Task: estimate the RPBE result for a sheet of GeSe (under an in-plane biaxial strain of -3%) (remark: doubtful: it relaxed to a cell whose proportions differ from the given one's by over 8%).
Answer: lowest zone-centre optic mode frequency (negative when imaginary) 49.64 cm^-1

Q: What does LDA give for NaCuVN$_2$ (No. 115)?
A: The DOS within ~0.2 eV of E$_F$ is 0.413 states/eV per atom, the spin polarization near the Fermi level is 4.82 % and the maximum site-projected spin moment is 0.740 μB.

Task: estimate the PBE result for IrCu3Al8 (C2).
Answer: density 5.452 g cm⁻³, mean nearest-neighbor separation 2.516 Å, lattice constant a 7.706 Å, b-axis lattice constant 6.085 Å, lattice parameter c 7.973 Å and lattice angle β of the conventional cell 102.7 deg

Q: What does rev-vdW-DF2 give for HfSiC$_2$ (No. 160) (-2% isotropic strain within the (0001) plane)?
A: The ΔE vs. the undeformed cell is 11.31 meV atom⁻¹ and the mean in-plane stress σ$_∥$ (positive = tensile) is -7.148 GPa.

Task: estimate the PBE result for TiFeCoPt (No. 99) (uniaxial strain ∥ [110]: +1%).
Answer: DOS within ~0.2 eV of E$_F$ 0.912 states/eV per atom, avg. Fermi velocity v$_F$ 2.129 10⁵ m/s, spin polarization near the Fermi level -68.95 %, maximum site-projected spin moment 2.244 μB, ΔE vs. the undeformed cell 0.789 meV atom⁻¹ and σ$_{uniaxial}$ (tensile > 0) 2.082 GPa

Q: What does PBE give for TaNbCo6 (P4/mmm) (+1.6% uniaxial strain along [001])?
A: The DOS within ~0.2 eV of E$_F$ is 1.041 states/eV per atom, the ΔE vs. the undeformed cell is 2.498 meV atom⁻¹ and the σ$_{uniaxial}$ (tensile > 0) is 4.174 GPa.

Q: What does r2SCAN give for NiCu$_2$Al (No. 65)?
A: The calculated bandgap energy is 0.00 eV.

Measurements on CoPt (P4/mmm) find a saturation moment per atom of 1.2 μB (magnetization).
Q: What does LDA give for CoPt (No. 221)?
A: The magnetization M is 1.03 μB per atom.

Q: What does LDA (VWN) give for Au$_4$InBi (No. 146) (-3% isotropic strain within the (0001) plane)?
A: The calculated bandgap energy is 0.00 eV.

Q: What does PBE give for Ca$_2$AlTaO$_6$ (No. 123) (remark: doubtful)?
A: The average electron effective mass is 0.42 m_e.

Task: estimate the PBE+U result for K$_2$NiAs$_2$O$_7$ (No. 18).
Answer: magnetization M 0.17 μB per atom

Q: What does PBE give for ZnGeN$_2$ (No. 160) (remark: doubtful)?
A: The average first-shell bond length around the Ge site is 1.794 Å.

Q: What does MACE-MPA-0 (machine-learned potential) give for HfTiO4 (P-421m)?
A: The cell volume per atom is 11.7 A^3/atom.

Task: estimate the PBEsol result for PbSi$_5$C$_6$ (No. 156).
Answer: density 5.061 g cm⁻³, mean nearest-neighbor separation 1.900 Å, lattice constant a 3.176 Å, lattice parameter c 15.76 Å and average distance from the Pb site to its 4 nearest neighbors 2.162 Å

Task: estimate the optB88-vdW result for BiSbSe$_2$Te (No. 160).
Answer: ΔH$_f$ -0.24 eV/atom

Q: What does PBEsol give for In$_3$GaO$_6$ (No. 146) (remark: doubtful: it includes the strain energy of another functional's geometry)?
A: The ΔH$_f$ is -1.68 eV/atom.

Task: estimate the PBEsol result for half-Heusler TiPtSn (+1.5% isotropic strain within the (001) plane).
Answer: density 10.16 g cm⁻³, mean nearest-neighbor separation 2.678 Å, shortest Ti–neighbor distance in the first coordination shell 2.678 Å, maximum first-shell bond length around titanium 2.678 Å and lattice strain perpendicular to the (001) planes -1.572 %

Task: estimate the LAK result for KAgH$_2$O$_2$ (No. 6).
Answer: calculated bandgap energy 1.47 eV

Task: estimate the WC result for a sheet of CoNiO4 (+1% uniaxial strain along a shortest lattice vector).
Answer: magnetization M 0.16 μB per atom

Task: estimate the PBEsol result for RbOs$_2$O$_6$ (No. 227) (lattice fixed to that of KOs$_2$O$_6$).
Answer: DOS within ~0.4 eV of E$_F$ 0.582 states/eV per atom

Task: estimate the PBEsol result for ZnSiO$_3$ (No. 44) (uniaxial strain ∥ [100]: +2.4%).
Answer: average electron effective mass 0.32 m_e

As measured, GeS2 (amorphous) has an optical gap of 3.2 eV (298 K, approximate).
Q: What does GW (G₀W₀@PBE) give for GeS2 (P42/nmc)?
A: The calculated bandgap energy is 2.20 eV.

Task: estimate the PET-OMat-S (machine-learned potential) result for MgY$_2$NiAu (No. 65).
Answer: bulk modulus B 69 GPa

Measurements on AuSb3 (Im-3m) find a volume of 28.09 Å³/atom (diffraction).
Q: What does MACE-MPA-0 (machine-learned potential) give for AuSb3 (I4/mmm)?
A: The cell volume per atom is 25.1 A^3/atom.